First-principles data

Si7Ge3Sn4 in R3m, rhombohedral, 3 GPa by MACE-MPA-0 (machine-learned potential) → volume per atom 23.9 Å³ per atom
ordered Hf0.4Zr0.6N in R-3m, rhombohedral, -3% isotropic strain within the (0001) plane by GGA-PBE → volume per atom 11.5 Å³ per atom
IrPt3Ge2Si2 in Pm, monoclinic, -1.5% isotropic strain within the (010) plane by GGA-PBEsol → volume per atom 15.1 Å³ per atom
ZnSn3O4 in C2/m, monoclinic by rev-vdW-DF2 → volume per atom 18.1 Å³ per atom
PtPdTe2 in P-3m1, trigonal, 1 GPa by SevenNet-0 (machine-learned potential) → volume per atom 22.2 Å³ per atom
Ge2BiSbTe5 in R3m, rhombohedral by rev-vdW-DF2 → volume per atom 31.3 Å³ per atom
Sn2PbBaO6 in Amm2, orthorhombic, +1% isotropic strain within the (001) plane by r²SCAN → volume per atom 14.1 Å³ per atom
TiSi2GeO8 in P-1, at 12 GPa by PET-OMat-S (machine-learned potential) → volume per atom 8.7 Å³ per atom
Zn2Cd4SeTe5 in Pmm2 by GGA-PBEsol → volume per atom 31.0 Å³ per atom
ZrNiSi2 in Pmn21, +3% uniaxial strain along [001] by PET-OMat-S (machine-learned potential) → volume per atom 14.7 Å³ per atom
Zn2VAsO7 in C2/m, C2/m order with 0% unlike pairs by GGA-PBEsol → volume per atom 12.0 Å³ per atom
Ag5CrF8 in R-3m by PBE+U → volume per atom 17.3 Å³ per atom
ordered Mg0.25Zn0.75O in P3m1, trigonal, +1% isotropic strain within the (0001) plane by GGA-PBEsol → volume per atom 11.9 Å³ per atom
CuAu-I ordered GaInAs2 in P-4m2 by PBE+D3(BJ) → volume per atom 25.7 Å³ per atom
zinc metasilicate in Imm2, orthorhombic, under uniaxial strain of -1.2% in the [100] direction by GGA-PBEsol → volume per atom 8.7 Å³ per atom [observed: unstrained ZnSiO3 (C2/c): volume 11.05 Å³/atom (diffraction)]
In2ScN3 in Cmc2_1, orthorhombic, under uniaxial strain of -0.5% in the [001] direction by GGA-PBE → volume per atom 15.4 Å³ per atom
TiPt6Si2 in P-6, hexagonal, -1% isotropic strain within the (0001) plane by GGA-PBEsol → volume per atom 14.7 Å³ per atom
ordered Ga0.5Al0.5P in Cm, monoclinic, Cm site ordering, fraction of unlike pairs = 44% by r²SCAN → volume per atom 20.4 Å³ per atom
W3NbS2Se6 in Cm, monoclinic by GFN1-xTB (tight binding) → volume per atom 18.0 Å³ per atom
CuZn2GaSe4 in R3m by r²SCAN → volume per atom 22.7 Å³ per atom
CoMnF4 in Cmm2, orthorhombic, under uniaxial strain of +1.6% in the [010] direction by GGA-PBE → volume per atom 12.9 Å³ per atom
K2NiF4-type strontium orthostannate in I4/mmm, tetragonal, -0.75% isotropic strain within the (001) plane by GGA-PBE → volume per atom 15.2 Å³ per atom
Nb2WMoS8 in Pmm2, -2% biaxial strain in the (010) plane by r²SCAN+D3(BJ) → volume per atom 18.0 Å³ per atom
Al10NiW in P312, trigonal by GGA-PBEsol → volume per atom 15.0 Å³ per atom